Simulation summary

BaCa5 (C2/m) by PBE => calculated band gap 0.0 eV
cobalt metal (Fd-3m) by PBEsol => net magnetization 1.7 μB per atom; vs experimental value: Co (hexagonal): saturation moment per atom 1.715 μB (saturation moment at 0 K)
(100)-oriented B2AlN3 surface (I-4m2), t_film = 6.8 Å by PBE0@PBE => ionisation energy 6.8 eV
(001)-oriented cerium monosilicide surface (Pnma), t_film = 5.9 Å by PBE => electronic DOS in a window of about ±0.2 eV centered on the Fermi energy 3.132 states/eV per atom, spin polarization near EF 70.23 %, largest local spin magnetic moment μ_spin 0.985 Bohr magnetons
(001)-oriented CoAl4 surface (I4/m), t_film = 7.5 Å by PBEsol => surface energy σ 1.1 J m⁻²
(100)-oriented MnP-type nickel monogermanide surface, t_film = 13.5 Å by PBE => electronic DOS in a window of about ±0.2 eV centered on the Fermi energy 0.482 states/eV per atom
LaRu2As2 (I4/mmm) by PBEsol => electronic DOS in a window of about ±0.2 eV centered on the Fermi energy 0.502 states/eV per atom
(100)-oriented Pb2SSe surface (P4/nmm), t_film = 8.5 Å by PBEsol => ionisation energy 4.6 eV
cadmoselite (cadmium(II) selenide), (10-10) slab, t_film = 3.8 Å by HSE06+D3(BJ) => calculated band gap 2.6 eV; vs experimental value: bulk CdSe (α, P63mc): band gap 1.74 eV (298 K)
dilithium cuprate (Immm) by MACE-MPA-0 (machine-learned potential) => volume 10 A^3/atom; vs experimental value: volume 9.80 Å³/atom (diffraction)
scandium trichloride (R-3), sheet, layer count 2 by PBE+D3(BJ) => me* 2.25 m_0
(010)-oriented RbAgHfTe3 surface (P21/m), t_film = 4.2 Å by PBEsol => mean nearest-neighbour distance 2.858 Å, film thickness measured between the outermost atomic centers 3.546 Å, min. internuclear distance 2.681 Å
Au (Im-3m), (110) surface, 11.5 Å film by PBEsol => surface energy σ 1.1 J m⁻²; vs experimental value: Au (fcc, Fm-3m): mean surface energy 1.4 J/m²
BaPbSSe (R3m) by rSCAN => calculated min. direct gap 2.029 eV
In2AlGaO6 (R3), neutral interstitial lithium, vs. pure elements, 40 atoms/cell by PBE => formation energy E_f 0.0 eV
PdTaNbSe6 (Cm), sheet, 1L nanosheet by PBE+D3(BJ) => cleavage energy 0.5 J m⁻²
(100)-oriented WMoN2 surface (Imm2), t_film = 5.7 Å by MACE-MPA-0 (machine-learned potential) => surface energy σ 2.0 J m⁻²
NbWS3Se (P3m1), neutral W vacancy, 24-atom cell, from the pure elements by PBE+D3(BJ) => formation energy E_f 5.2 eV
Y2Sc3N5 (C2/m), hafnium atom occupying a scandium lattice site (site 1 of 2), substituted fraction x = 1/9 by r²SCAN+rVV10 (remark: doubtful: it includes the strain energy of another functional's geometry) => ΔE_sub -0.6 eV
TaMoS3Te (P3m1), neutral tellurium vacancy, vs. pure elements, 24 atoms/cell by MACE-MPA-0 (machine-learned potential) (remark: doubtful: it includes the strain energy of another functional's geometry) => formation energy E_f 1.4 eV
(11-20)-oriented CdZnNCl surface (R3m), t_film = 6.9 Å by PBEsol => ionisation energy 5.1 eV
(10-10)-oriented hafnium(III) nitride surface (P63/mmc), t_film = 5.4 Å by PBEsol (remark: doubtful) => workfunction 3.9 eV; vs experimental value: HfN (Fm-3m): work function 3.7 eV
RhTe2 (Pa-3), P substituting for Te, 1 in 16 by r2SCAN => a-axis lattice constant 6.453 Å, mean distance between the dopant and its 4 nearest neighbours 2.513 Å, ΔV_atom/V_atom -2.242 %
magnesium titanium trioxide, (0001) film, ca. 9 Å thick, outermost titanium exchanged for silicon by HSE06 => calculated min. direct gap 5.072 eV